{"formula": "Ag3Cu2NiSn2", "sg": "Amm2", "case": "-2.25% biaxial strain in the (010) plane, other dimensions held", "xc": "GGA-PBEsol", "mean density of states in a window of roughly ±0.2 eV centred on E_F [states/eV per atom]": 0.397, "strain energy [meV atom⁻¹]": 14.84, "⟨σ_∥⟩ (tension positive) [GPa]": -6.870}
{"formula": "BiSBr", "case": "nanosheet, +1.5% biaxial strain in its plane", "xc": "GGA-PBE", "electron effective mass [m₀]": 0.13}
{"formula": "Fe2S3", "sg": "#167", "xc": "r²SCAN", "remark": "doubtful", "mean density of states in a window of roughly ±0.2 eV centred on E_F [states/eV per atom]": 0.245}
{"formula": "InSb-I", "xc": "MACE-MPA-0+D3(BJ) (machine-learned potential)", "V/N [A^3/atom]": 34.8, "measured": "volume 33.85 Å³/atom (diffraction)"}
{"formula": "PtCoOSe", "sg": "R3m", "case": "-3.6% biaxial strain in the (10-10) plane", "xc": "GGA-PBE", "remark": "doubtful", "strain energy [meV atom⁻¹]": 36.35}
{"formula": "ZnSiN2", "sg": "#160", "case": "-1% biaxial strain in the (0001) plane", "xc": "GGA-PBE", "calculated E_g^dir [eV]": 0.659}
{"formula": "half-Heusler SnNiHf", "sg": "#216", "xc": "LAK", "V/N [A^3/atom]": 19.5, "measured": "volume 18.77 Å³/atom (diffraction)"}
{"formula": "HfSnS3", "sg": "#62", "case": "-3% uniaxial strain along [010], other dimensions held", "xc": "GGA-PBEsol", "strain energy [meV atom⁻¹]": 7.931, "uniaxial tensile stress (negative in compression) [GPa]": -3.635}
{"formula": "In2CdS4", "sg": "#39", "xc": "r²SCAN", "V/N [A^3/atom]": 26.2, "measured": "In2CdS4 (Fd-3m): volume 22.48 Å³/atom (diffraction)"}
{"formula": "CsCl-type HgMn", "sg": "#221", "xc": "GGA-PBE", "mean density of states in a window of roughly ±0.4 eV centred on E_F [states/eV per atom]": 0.608, "largest on-site spin moment [μB]": 3.817, "measured": "ordered moment 3.9 μB (for Mn, neutron diffraction)"}
{"formula": "W", "sg": "Fm-3m", "xc": "PET-MAD-S 1.6 (machine-learned potential)", "remark": "doubtful: the cell is unstable against strain in DFT", "second-order elastic constant C11 [GPa]": 159.8, "second-order elastic constant C12 [GPa]": 275.7, "second-order elastic constant C44 [GPa]": -5.76}
{"formula": "HfSiC2", "sg": "#186", "case": "+0.8% biaxial strain in the (0001) plane", "xc": "GGA-PBEsol", "remark": "without LO-TO splitting", "maximum zone-center phonon frequency (no LO-TO splitting) [cm^-1]": 833}